Formula & Symmetry & System & Method & Theoretical energy gap [eV] & experiment \\
\hline
hafnium titanium sulfide Hf2TiS6 & - & 2D slab & DFT (PBEsol) & 0.51 & - \\
titanium palladium germanide TiPdGe & P-62m, no. 189 & - & r2SCAN meta-GGA & 0.00 & - \\
Mg3HgS4 & P3m1 & - & HSE06@PBE & 2.27 & - \\
titanium zirconium oxide Ti2Zr3O10 & R-3m, no. 166 & under 2 GPa pressure & PW91 & 1.81 & - \\
indium(I) iodide & Cmcm, no. 63 & - & r2SCAN meta-GGA & 1.53 & - \\
CuAu-ordered InGaP2 & P-4m2, no. 115 & - & PBE+D3(BJ) & 0.98 & Ga0.5In0.5P (alloy, F-43m): band gap = 1.98 eV \\
indium gallium nitride In2GaN3 & I4/mmm, no. 139 & same cell size and shape as Sc2GaN3 & DFT (PBEsol) & 0.75 & - \\
ilmenite-type LiNbO3 & R-3 & - & DFT (PBEsol) & 3.97 & LiNbO3 (trigonal, R3c): band gap = 4.0 eV \\
SiGe & Imm2, no. 44 & - & B3PW91 & 1.17 & Si0.5Ge0.5 (alloy, amorphous): optical gap = 1.43 eV (film, hydrogenated a-Si,Ge:H, about 50 at.% Ge, magnetron sputtered, Tauc plot) \\
indium gallium aluminum arsenide In2Ga3AlAs6 & Cm, no. 8 & -2% [100] uniaxial strain & DFT (PBEsol) & 0.31 & - \\
Bi4SeS & Pc, no. 7 & - & r2SCAN meta-GGA & 0.00 & - \\
InGaSTe & Pm, no. 6 & biaxial ε∥ = +1.6%, (001) plane & AM05 & 0.96 & - \\
CdHg5Se6 & P1 & - & HSE06@PBE & 1.39 & - \\
niobium ruthenium nitride Nb3RuN4 & P3m1, no. 156 & biaxial ε∥ = +1.5%, (0001) plane & DFT (PBEsol) & 0.00 & - \\
Y2Al5BN8 & P3m1, no. 156 & under 6 GPa pressure & SCAN & 1.89 & - \\
Zn2NCl & P3m1, no. 156 & - & DFT (PBEsol) & 0.00 & Zn2NCl (Pna21): band gap = 3.21 eV \\
strontium lead titanium oxide SrPbTi2O6 & Amm2, no. 38 & - & SCAN & 2.73 & Pb0.5Sr0.5TiO3 (alloy): optical gap = 3.55 eV (film) \\
CuPt-ordered GaAlAs2 & - & -2.25% [0001] uniaxial strain & DFT (PBE) & 0.80 & - \\
tungsten molybdenum sulfide WMoS4 & P-6m2, no. 187 & - & rev-vdW-DF2 & 0.88 & WMoS4 (alloy, P63/mmc): band gap = 1.4 eV (photoluminescence at ambient conditions) \\
cesium tin oxide Cs4SnO4 & C2/c, no. 15 & - & DFT (PBE) & 2.31 & - \\
vanadium iron carbide VFeC & P3m1, no. 156 & -0.8% [0001] uniaxial strain & PW91 & 0.00 & - \\
tin platinum sulfide SnPtS4 & P2/m, no. 10 & biaxial ε∥ = +2%, (001) plane & GLLB-SC & 1.25 & - \\
Cd4Hg2SeS5 & P3m1 & - & DFT (PBEsol) & 0.18 & - \\
tungsten tin sulfide WSnS4 & - & 2D slab & DFT (PBEsol) & 0.00 & - \\